Computed values

crystal	symmetry	system	experimental value	method	result
In3SbTe6	P21/m	-	-	r²SCAN+D3(BJ)	length of lattice vector a 12.43 Å; lattice parameter b 4.240 Å; c lattice constant 13.82 Å
ThSe$_{2}$Cl$_{2}$	#12	Br replacing Cl (Br$_{Cl}$), substituted fraction x = 1/12	-	r²SCAN+D3(BJ)	length of lattice vector a 6.962 Å; lattice parameter b 13.37 Å; c lattice constant 6.877 Å; ⟨d$_{NN}$⟩ (dopant site, 2-fold coordination) 2.942 Å; relative variation of the volume per atom 0.940 %
ordered Zr$_{0.75}$Ti$_{0.25}$Sb$_{0.5}$As$_{0.5}$	#156	Hf replacing Zr (Hf$_{Zr}$) (site 2 of 3), substituted fraction x = 1/12	-	DFT (r2SCAN)	length of lattice vector a 3.890 Å; c lattice constant 13.15 Å; ⟨d$_{NN}$⟩ (dopant site, 6-fold coordination) 2.798 Å; relative variation of the volume per atom -0.197 %
Ti$_{5}$Al$_{2}$C$_{3}$	#166	In replacing Al (In$_{Al}$), 25% In-doped	-	DFT (r2SCAN)	length of lattice vector a 3.083 Å; c lattice constant 48.82 Å; ⟨d$_{NN}$⟩ (dopant site, 12-fold coordination) 3.051 Å; relative variation of the volume per atom 1.712 %
Pt$_{3}$SSe$_{3}$Te$_{2}$	#1	Sb replacing Te (Sb$_{Te}$) (site 1 of 2), substituted fraction x = 1/8	-	DFT (PBEsol)	length of lattice vector a 3.824 Å; lattice parameter b 4.971 Å; c lattice constant 10.12 Å; ⟨d$_{NN}$⟩ (dopant site, 3-fold coordination) 2.652 Å; relative variation of the volume per atom -0.210 %
magnesium sulphide	#186	Se replacing S (Se$_{S}$) (site 2 of 3), substituted fraction x = 1/24	-	DFT (r2SCAN)	length of lattice vector a 4.013 Å; c lattice constant 19.55 Å; ⟨d$_{NN}$⟩ (dopant site, 4-fold coordination) 2.535 Å; relative variation of the volume per atom 0.612 %
Sc4C2SSe	P-6m2	-	-	DFT (r2SCAN)	length of lattice vector a 3.477 Å; c lattice constant 12.11 Å; ρ 4.123 g/cc; mean nearest-neighbour (NN) spacing 2.436 Å; shortest interatomic distance 2.344 Å
CrCo2	Cmcm	-	-	DFT (PBEsol)	length of lattice vector a 2.453 Å; lattice parameter b 12.76 Å; c lattice constant 3.917 Å; ρ 9.202 g/cc; mean nearest-neighbour (NN) spacing 2.415 Å; shortest interatomic distance 2.412 Å
Sr2InSbO6	P21/c	S substituting for O (site 3 of 3), 1 in 24	-	DFT (r2SCAN)	length of lattice vector a 5.810 Å; lattice parameter b 5.851 Å; c lattice constant 9.982 Å; ⟨d$_{NN}$⟩ (dopant site, 2-fold coordination) 2.364 Å; relative variation of the volume per atom 3.067 %
SbPTe3	C2/m	-	-	r²SCAN+D3(BJ)	length of lattice vector a 14.58 Å; lattice parameter b 4.080 Å; c lattice constant 10.31 Å; ρ 5.846 g/cc; mean nearest-neighbour (NN) spacing 2.731 Å; lattice angle β of the conventional cell 97.10 °
Ba$_{3}$SrTa$_{2}$O$_{9}$	#176	Se replacing O (Se$_{O}$) (5-fold site), substituted fraction x = 1/18	-	hybrid DFT (HSE06)	length of lattice vector a 6.221 Å; c lattice constant 15.26 Å; ⟨d$_{NN}$⟩ (dopant site, 2-fold coordination) 2.803 Å; relative variation of the volume per atom 3.240 %
Cs$_{2}$SnCl$_{2}$I$_{2}$	#139	-	a = 5.59, c = 18.898 Å	hybrid DFT (HSE06)	length of lattice vector a 5.641 Å; c lattice constant 19.31 Å; ρ 3.834 g/cc; mean nearest-neighbour (NN) spacing 3.200 Å; shortest interatomic distance 2.820 Å
Ca$_{6}$ZnGa	#139	-	-	DFT (r2SCAN)	length of lattice vector a 5.296 Å; c lattice constant 18.97 Å
TiWO$_{5}$	#25	-	-	DFT (r2SCAN)	length of lattice vector a 3.800 Å; lattice parameter b 12.62 Å; c lattice constant 3.826 Å
Ge$_{6}$Si$_{5}$C$_{3}$	#8	-	-	DFT (r2SCAN)	length of lattice vector a 25.69 Å; lattice parameter b 3.586 Å; c lattice constant 5.152 Å
BSF	Amm2	Se substituting for S, 1 in 8	-	r²SCAN+D3(BJ)	length of lattice vector a 2.999 Å; lattice parameter b 6.408 Å; c lattice constant 5.485 Å; ⟨d$_{NN}$⟩ (dopant site, 2-fold coordination) 1.949 Å; relative variation of the volume per atom 1.824 %